Within PBE+D3(BJ), WS2 in P63/mmc (-1.5% strain applied along the [1-100] axis) (remark: without LO-TO splitting) is found to have a top zone-centre optical mode of 441 cm-1. When unstrained WS2 (P63/mmc) is measured, the highest zone-centre phonon is 438.3 cm⁻¹ (powder, 300 K, infrared reflectance).
Within GGA-PBEsol, PtVSi in F-43m (with the lattice vectors of VCoSi) (remark: without LO-TO splitting) is found to have a top zone-centre optical mode of 425 cm-1.
Within MACE-MPA-0 (machine-learned potential), GaSc4N5 in I4/m (remark: without LO-TO splitting) is found to have a top zone-centre optical mode of 552 cm-1.
Within GFN1-xTB (tight binding), InGa3N3As in Cm (remark: without LO-TO splitting) is found to have a top zone-centre optical mode of 452 cm-1.
Within EAM (force field), L10 PdPt in P4/mmm (-1% equibiaxial strain in (001)) (remark: without LO-TO splitting) is found to have a top zone-centre optical mode of 195 cm-1.
MoWS4 in P-6m2 (+2% biaxial strain in the (0001) plane, other dimensions held) was studied in GFN1-xTB (tight binding) (remark: doubtful: it relaxed to a cell whose proportions differ from the given one's by over 8%; without LO-TO splitting), where its top zone-centre optical mode equals 430 cm-1.
AlYSi2O7 in C2 was studied in MACE-MPA-0 (machine-learned potential) (remark: without LO-TO splitting), where its top zone-centre optical mode equals 950 cm-1.
Within PET-MAD-S 1.6 (machine-learned potential), Ag2ScAu in Fm-3m (with the lattice vectors of AuScZn2) (remark: without LO-TO splitting) is found to have a top zone-centre optical mode of 242 cm-1.
Within PET-MAD-S 1.6 (machine-learned potential), Zn2Mg2Se3Te in Cm (remark: without LO-TO splitting) is found to have a top zone-centre optical mode of 305 cm-1.
RuSr2O2S2 in Imm2 was studied in SevenNet-l3i5 (machine-learned potential) (remark: without LO-TO splitting), where its top zone-centre optical mode equals 686 cm-1.
A 2D slab of GeTe (both in-plane lattice constants changed by +0.5%) was studied in SevenNet-0 (machine-learned potential) (remark: without LO-TO splitting), where its top zone-centre optical mode equals 145 cm-1.
InTe in Fm-3m (at 2 GPa) was studied in LDA (remark: without LO-TO splitting), where its top zone-centre optical mode equals 103 cm-1.
Within PET-MAD-S 1.6 (machine-learned potential), BaSrF2Cl2 in R-3m (remark: without LO-TO splitting) is found to have a top zone-centre optical mode of 247 cm-1.
Within revPBE, anatase (TiO2) (+1% strain applied along the [001] axis) (remark: without LO-TO splitting) is found to have a top zone-centre optical mode of 599 cm-1. Experiment gives unstrained TiO2 (anatase, I41/amd) a highest zone-centre phonon of 639 cm⁻¹ (powder, Raman).
Within GGA-PBEsol, Al3GaN4 in Cm (remark: without LO-TO splitting) is found to have a top zone-centre optical mode of 711 cm-1.
Within GFN1-xTB (tight binding), Al4P3As in R3m (remark: without LO-TO splitting) is found to have a top zone-centre optical mode of 423 cm-1.